crystal  symmetry  system  expt.  functional  calculated bandgap [eV]
monoclinic HfTiS2Se2  P2/m  nanosheet, 1L nanosheet  -  r²SCAN  0.00
(11-20) rhombohedral ordered Ga0.5Al0.5Sb surface  R3m  8.7 Å slab  -  PBEsol  0.58
(0001) alpha-gallium oxide surface  -  9.0 Å slab  bulk Ga2O3 (α, corundum, R-3c): band gap 5.1 eV  PBE+D4  2.92
rhombohedral chromium silicon telluride  R-3  nanosheet, 3 layers thick  bulk CrSiTe3 (layered rhombohedral R-3): band gap 0.4 eV (single crystal, 300 K, UV-visible absorption)  r2SCAN+rVV10  0.76